Calculated properties

Crystal & Space group & System & observed & Theory & Remark & Volume [Å³ per atom] \\
\hline
TiMo & C2/m & - & - & r²SCAN & - & 15.9 \\
Si$_{4}$CGe$_{3}$ & P3m1, no. 156 & - & - & MS1 & - & 18.4 \\
PbZnSTe & I-4m2 & - & - & HSE & - & 26.2 \\
Rb$_{3}$ScF$_{6}$ & Fm$\bar{3}$m, no. 225 & - & - & HSE & - & 20.3 \\
FePdNi$_{3}$ & Cmcm, no. 63 & - & - & PET-OMat-S (machine-learned potential) & - & 12.0 \\
Pb3Cd3S2Se4 & P-3m1 & - & - & r²SCAN & - & 25.2 \\
SrMgZnF6 & P312 & -0.5% biaxial strain in the (0001) plane & - & PET-MAD-S 1.6+D3(BJ) (machine-learned potential) & - & 13.7 \\
LaSb$_{2}$ & P4/nmm, no. 129 & - & - & r²SCAN & - & 30.8 \\
UAl3 & Pm-3m & - & volume 19.23 Å³/atom (diffraction) & r²SCAN & not the ground state & 19.7 \\
LiRuO$_{3}$ & R3c, no. 161 & - & - & r²SCAN & - & 9.5 \\
Sc$_{2}$HfZrRh$_{12}$ & I4/mmm, no. 139 & - & - & r²SCAN & - & 15.0 \\
C$_{18}$H$_{8}$N$_{4}$Te$_{2}$ & C2/m, no. 12 & (001)-plane biaxial strain: -1% & - & HSE06+D3(BJ) & - & 10.7 \\